Calculations on Sr2Mg3O5 (space group Immm) with r2SCAN yield a lowest zone-centre optic mode frequency (negative when imaginary) of -89.72 1/cm, an average high-frequency dielectric constant of 3.432 and a static refractive index n(0) averaged over directions of 1.853.
With HSE06, we obtain for rhodium monoboride (RhB) (space group I4/mmm) a theoretical band-gap energy of 0.00 eV.
With r2SCAN, we obtain for CaGa2P2O7 (space group R32) (on the lattice of CaGa2As2O7) a theoretical direct band gap of 3.660 eV.
Calculations on RhPdAg4 (space group Pmmm) with PBEsol+DMFT yield a largest paramagnetic-state d-shell local moment at long times of 0.295 Bohr magnetons, a largest instantaneous d-electron local moment of 1.191 Bohr magnetons and a ratio of the quasiparticle effective mass to the band mass of 1.356.
With r2SCAN, we obtain for Ge3Pb3C2 (space group Cm) an electronic density of states near the Fermi level (within about 0.2 eV) of 0.266 states/eV per atom.
With PBEsol, we obtain for ZnGeN2 (space group I-42d) a volume of 11.3 Å³ per atom. Experiment gives ZnGeN2 (Pna21) a volume of 11.40 Å³/atom (diffraction).
With HISS, we obtain for VCo (space group Pm-3m) a magnetic moment per atom of 1.02 μB per atom.
Calculations on Sc2AlN3 (space group P-3m1) (-0.5% (0001) biaxial strain) with PBEsol on HSE06 bands with spin–orbit coupling yield an isotropic average of the electron mobility at T = 300 K of 699.0 cm² V⁻¹ s⁻¹, an average electron mobility in the strained plane at 300 K of 707.9 cm² V⁻¹ s⁻¹, an electron mobility perpendicular to the strained plane at 300 K of 681.1 cm² V⁻¹ s⁻¹, a directionally averaged hole mobility at 300 K of 452.5 cm² V⁻¹ s⁻¹, an average μ_h in the strain plane at 300 K of 296.4 cm² V⁻¹ s⁻¹ and a hole mobility perpendicular to the strained plane at 300 K of 764.7 cm² V⁻¹ s⁻¹.
With HSE06, we obtain for BeAg2PbSe4 (space group I-4) a formation energy per atom of -0.38 eV/atom.
With PBEsol, we obtain for InCuHgSiS4 (space group I-4) (in the unit cell of AgCuHgSiS4) (remark: without LO-TO splitting) an ω_max(Γ) of 523 1/cm.
With optB88-vdW, we obtain for Cd3ZnSe3Te (space group Pm) (remark: doubtful: it includes the strain energy of another functional's geometry) a formation energy per atom of -0.56 eV/atom.
Calculations on In2Ga2TiN5 (space group R3m) with PET-OMat-S (machine-learned potential) yield a lowest zone-centre optic mode frequency (negative when imaginary) of 54.75 1/cm.
Calculations on Ga2AlPAs2 (space group P3m1) with PBEsol yield a transverse acoustic velocity v_T in polycrystalline form of 3.184 km/s and an elastic Debye temperature θ_D of 376.4 K.
Calculations on KRb2InF4 (space group Pm) with PBEsol yield a volume of 21.2 Å³ per atom.
With r2SCAN, we obtain for Cs2NaInI4 (space group P2/m) (+3% equibiaxial strain in (001), other strain components zero) a mean nearest-neighbour (NN) spacing of 3.582 Å, a smallest first-neighbour distance of indium of 3.582 Å and a maximum distance from In to its first-shell neighbors of 3.590 Å.
Calculations on InSnBi (space group F-43m) (in the unit cell of AgSnBi) with PBEsol yield a mean nearest-neighbour (NN) spacing of 2.957 Å and an average nearest-neighbor distance at the 8-coordinate In site of 2.957 Å.